DFT results

LaGa2 in #191
functional: PBEsol
volume: 23.1 Å³/atom
experiment: volume 23.79 Å³/atom (diffraction)

Ba3Au2Zn2P4 in #164
functional: PBEsol
volume: 23.7 Å³/atom

Au5In in P2/m
functional: SevenNet-l3i5 (machine-learned potential)
volume: 18.9 Å³/atom

Ta2Se5 in #59, -3% biaxial strain in the (001) plane
functional: PET-MAD-S 1.6+D3(BJ) (machine-learned potential)
volume: 31.1 Å³/atom

MoSi2 in Pnma
functional: r2SCAN
volume: 14.1 Å³/atom
experiment: MoSi2 (I4/mmm): volume 13.42 Å³/atom (diffraction)

MnIr2Al3 in P4/mmm, -2.4% biaxial strain in the (110) plane
functional: r2SCAN
remark: doubtful
volume: 13.1 Å³/atom

Zn4SeTe2S in #8, +1.6% uniaxial strain along [001]
functional: PBEsol
volume: 24.4 Å³/atom

ScSiSe3 in #148, +4.5% biaxial strain in the (0001) plane
functional: HSE06+D3
volume: 26.5 Å³/atom

CCl3F3Si in C2/m, at 3 GPa
functional: PET-MAD-S 1.6+D3(BJ) (machine-learned potential)
volume: 17.2 Å³/atom
experiment: CCl3F3Si (C2/m) at ambient pressure: volume 21.24 Å³/atom (diffraction)

Ba2IrPtSe6 in #225
functional: BLYP
volume: 28.5 Å³/atom

Pd2Pt6In in #44
functional: HSE06
volume: 15.4 Å³/atom

calcium scandium oxide (CaSc2O4) in #62
functional: r2SCAN
volume: 11.8 Å³/atom
experiment: volume 11.80 Å³/atom (diffraction)